As2 Ga6 In1 Sb5 (space group R3m, #160) by r²SCAN → lattice constant a 4.292 Å, lattice constant c 73.55 Å, density 5.484 g/cm³, mean distance to the nearest neighbour 2.582 Å, shortest distance from In to its first shell of neighbours 2.639 Å, longest distance from In to its first shell of neighbours 2.832 Å
Mg1 Mn1 Nb6 (space group Pm-3, #200), uniaxial strain ∥ [111]: -0.8% by r²SCAN → lattice constant a 5.156 Å, density 7.713 g/cm³, mean distance to the nearest neighbour 2.575 Å, shortest distance from Mn to its first shell of neighbours 2.844 Å, longest distance from Mn to its first shell of neighbours 2.876 Å, mean transverse strain 0.347 %
C2 Cl4 N3 P1 (space group Cmcm, #63), uniaxial strain ∥ [001]: -3% by HSE06+D3 → lattice constant a 7.285 Å, lattice constant b 12.94 Å, lattice constant c 8.504 Å, density 1.979 g/cm³, mean distance to the nearest neighbour 1.552 Å, shortest distance from Cl to its first shell of neighbours 1.719 Å
Ge2 N2 O1 (space group Cmc2_1, #36), uniaxial strain ∥ [010]: -2% by GGA-PBEsol → lattice constant a 9.386 Å, lattice constant b 5.668 Å, lattice constant c 5.128 Å, density 4.609 g/cm³, mean distance to the nearest neighbour 1.790 Å, shortest distance from Ge to its first shell of neighbours 1.766 Å [lab value: Ge2 N2 O1 (Cmc21): a = 9.312, b = 5.755, c = 5.105 Å (time-of-flight neutron diffraction, on the paper's own axes)]
C5H14ClN3 (space group P2_1/c, #14), under an applied pressure of 6 GPa by HSE06+D3 → lattice constant a 6.545 Å, lattice constant b 11.56 Å, lattice constant c 9.398 Å, density 1.600 g/cm³, mean distance to the nearest neighbour 1.150 Å, shortest distance from Cl to its first shell of neighbours 2.047 Å [lab value: C5H14ClN3 (P21/c): a = 6.969 Å (120 K, X-ray diffraction, on the paper's own axes)]
C22H24S2 (space group P-1, #2), under an applied pressure of 0.5 GPa by HSE06+D3 → lattice constant a 4.441 Å, lattice constant b 7.638 Å, lattice constant c 12.89 Å, density 1.358 g/cm³, mean distance to the nearest neighbour 1.165 Å, shortest distance from S to its first shell of neighbours 1.720 Å
Se6 Te2 Ti1 Zr3 (space group P3m1, #156), under an applied pressure of 4.5 GPa by r²SCAN+rVV10 → lattice constant a 3.698 Å, lattice constant c 23.91 Å, density 6.162 g/cm³, mean distance to the nearest neighbour 2.662 Å, mean distance from the Ti site to its 6 nearest neighbours 2.652 Å
B4 Ti3 V1 (space group Cm, #8), uniaxial strain ∥ [100]: -0.75% by r²SCAN → lattice constant a 6.383 Å, lattice constant b 6.048 Å, lattice constant c 4.488 Å, density 4.876 g/cm³, mean distance to the nearest neighbour 2.055 Å, shortest distance from V to its first shell of neighbours 2.300 Å